First-principles data

formula & symmetry & system & functional & remark & result & measured \\
\hline
gas-phase reaction GeH3Et → GeH3 + Et & - & - & PBE0-D3(BJ) & - & ΔH$_{diss}$(298 K) of the bond 300.5 kJ/mol; entropy of reaction at 298 K and 1 bar 174 J/(mol K) & - \\
one Al atom on free-standing graphene with a six-atom hole (one ring) whose 6 rim atoms each carry one F & - & at the transition state for passing through & r2SCAN+rVV10 & - & atom-to-midplane distance of the sheet 1.49 Å; Bader charge of Al 1.55 e; m$_{Hirshfeld}$(Al) 0.58 μB; total magnetisation 1 μB; shortest aluminum–fluorine distance 1.90 Å; shortest aluminum–carbon distance 2.00 Å & - \\
reaction 3 MoH2Cp2(g) + SiH3N(CH3)2(g) → Mo3Si(s) + 6 CpH(g) + CH3NCH2(g) + 2 H2(g) & - & - & ωB97M(2) with measured sublimation enthalpies and rev-vdW-DF2's formation energy of the solid & the same calculation in ωB97M-V missed its lab check & enthalpy change of the reaction at 298 K 0.82 eV & - \\
beta-PtO$_2$ & Pnnm & - & r2SCAN+rVV10//rev-vdW-DF2 & on a k-mesh that can miss the band edges & theoretical bandgap 0.88 eV & PtO2 (P-3m1): band gap = 1.3 eV (film, optical) \\